DFT results

We ran PBE on TaSi₃C₂Ge₂ (space group No. 35) (pressurized to 5 GPa) and found that its atomic volume is 15.1 Å^3/atom.

We ran PBEsol on Mn₄HgPb (space group No. 187) and found that its atomic volume is 16.3 Å^3/atom.

We ran PBEsol on Nb2C (space group Pnma) (+0.8% uniaxial strain along [010]) and found that its atomic volume is 13.8 Å^3/atom.

When antifluorite Rb₂Te (space group No. 225) is calculated with PET-MAD-S 1.6 (machine-learned potential), the atomic volume is 51.6 Å^3/atom.

We ran PET-OMat-S (machine-learned potential) on TiNbSi₄ (space group No. 51) and found that its atomic volume is 14.7 Å^3/atom.

We ran LDA on PbSc₂TiO₆ (space group No. 155) (pressurized to 6 GPa) and found that its atomic volume is 11.6 Å^3/atom.

We ran PET-OMat-S (machine-learned potential) on Sc₂PBr₂Cl (space group No. 47) (+1% equibiaxial strain in (010)) and found that its atomic volume is 25.3 Å^3/atom.

In experiments on unstrained TiC (Fm-3m), the volume is 10.13 Å³/atom (diffraction). When rock-salt TiC (space group Fm-3m) (+3% biaxial strain in the (111) plane) is calculated with PET-OMat-S (machine-learned potential), the atomic volume is 10.6 Å^3/atom.

We ran PBE on PdPtCo₂O₄ (space group No. 10) (+2.25% equibiaxial strain in (010)) and found that its atomic volume is 10.8 Å^3/atom.

When YSc₂CrO₆ (space group No. 36) is calculated with PBE+U, the atomic volume is 12.0 Å^3/atom.

We ran PET-OMat-S+D3(BJ) (machine-learned potential) on Sb4SeTe5 (space group Cm) and found that its atomic volume is 30.5 Å^3/atom.

We ran PBEsol on Zr₃Ta₅C₈ (space group No. 166) (uniaxial [0001] strain of +1.6%) and found that its atomic volume is 11.6 Å^3/atom.